ScTa2S6 (P-31m)
functional: r2SCAN+rVV10, from the Fermi surface
⟨ħω_p⟩: 2.47 eV

KBa3Bi2In2O12 (R-3m, rhombohedral)
functional: r2SCAN, from the Fermi surface
⟨ħω_p⟩: 1.20 eV

GaGe2 (I41/amd)
functional: r2SCAN, from the Fermi surface
⟨ħω_p⟩: 4.64 eV

hexagonal epsilon-NbN
functional: r2SCAN, from the Fermi surface
⟨ħω_p⟩: 4.21 eV
experiment: NbN (Fm-3m): plasma energy = 10.6 eV (film, ellipsometry)